La4Ti3O12 (R-3), substitutional gallium on the titanium site (site 2 of 2), substituted fraction x = 1/6 by PBE0 → calculated largest energy gap near the Fermi level 4.041 eV, calculated energy separation between the highest filled and lowest empty states 0.900 eV, cell spin magnetic moment 1 μ_B, maximum spin magnetic moment on a single atom 0.245 μ_B; vs lab value: La4Ti3O12 (R-3): optical gap = 3.9 eV (at an unstated temperature, from a diffuse-reflectance Tauc plot, on a powder)
Mg2Cd2HgTe5 (Cm) by vdW-DF-cx → calculated largest energy gap near the Fermi level 0.931 eV, calculated energy separation between the highest filled and lowest empty states 0.931 eV
Mg2SiO4 (P-3m1), Ga substituting for Si, 1 in 6 by DFT (PBEsol) → calculated largest energy gap near the Fermi level 4.431 eV, calculated energy separation between the highest filled and lowest empty states 0.000 eV; vs lab value: undoped Mg2SiO4 (forsterite, Pnma): optical gap = 7.5 eV (single crystal, onset of absorption, possibly excitonic, band gap may be higher, optical transmission)
Pt3SeS5, substitutional aluminum on the platinum site (next to 6 S) in a sheet, substituted fraction x = 1/9 by HISS → calculated largest energy gap near the Fermi level 1.851 eV, calculated energy separation between the highest filled and lowest empty states 0.835 eV, cell spin magnetic moment 1 μ_B, maximum spin magnetic moment on a single atom 0.452 μ_B
MgZnSeTe (R3m) by GW (G₀W₀@PBEsol) → calculated largest energy gap near the Fermi level 1.218 eV, calculated energy separation between the highest filled and lowest empty states 1.218 eV
V3GaO8 (P1) by HISS (remark: doubtful) → calculated largest energy gap near the Fermi level 1.743 eV
In3Al3P2As4 (C222), substitutional sulfur on the arsenic site, 6.25% S doping by DFT (PBEsol) → calculated largest energy gap near the Fermi level 0.979 eV, calculated energy separation between the highest filled and lowest empty states 0.000 eV
Sc2MnTeO8 (Cmmm), neutral manganese-on-scandium antisite, 24-atom host supercell by HSE06 hybrid DFT → calculated largest energy gap near the Fermi level 1.305 eV, calculated energy separation between the highest filled and lowest empty states 1.305 eV, cell spin magnetic moment 10 μ_B, maximum spin magnetic moment on a single atom 3.437 μ_B
zinc-blende InP (F-43m), Sc substituting for In, 1 in 16 by HSE06 hybrid DFT → calculated largest energy gap near the Fermi level 1.656 eV, calculated energy separation between the highest filled and lowest empty states 1.656 eV; vs lab value: undoped InP (F-43m): band gap = 1.34 eV (298 K)
AgAlSiO4 (I-4), B substituting for Si, 1 in 5 by HSE06 hybrid DFT → calculated largest energy gap near the Fermi level 3.292 eV, calculated energy separation between the highest filled and lowest empty states 0.315 eV, cell spin magnetic moment 1 μ_B, maximum spin magnetic moment on a single atom 0.126 μ_B
Ba4Zr3O10 (I4/mmm), Cs substituting for Ba (9-fold site), 1 in 8 by r2SCAN meta-GGA → calculated largest energy gap near the Fermi level 3.463 eV, calculated energy separation between the highest filled and lowest empty states 0.000 eV
kesterite Cu2ZnGeS4 (I-4), Ga substituting for Cu (site 1 of 2), 1 in 8 by optB88-vdW (remark: doubtful) → calculated largest energy gap near the Fermi level 0.228 eV; vs lab value: undoped Cu2ZnGeS4 (I-4): band gap = 2.07 eV (300 K, optical transmission)